Simulation summary

According to MACE-MPA-0 (machine-learned potential), MnNbAs2 (P-3m1) has an average volume per atom of 16.9 Å3/atom. At the PET-MAD-S 1.6 (machine-learned potential) level, chalcopyrite CdSiAs2 (I-42d) shows an average volume per atom of 24.0 Å3/atom. As measured, WSnO4 (Pnna) has a volume of 13.65 Å³/atom (diffraction). At the GGA-PBEsol level, WSnO₄ (Cmmm) shows an average volume per atom of 12.0 Å3/atom. At the GFN1-xTB (tight binding) level, ordered AlP₀.₂₅Sb₀.₂₅As₀.₅ (I4̄) shows an average volume per atom of 22.3 Å3/atom.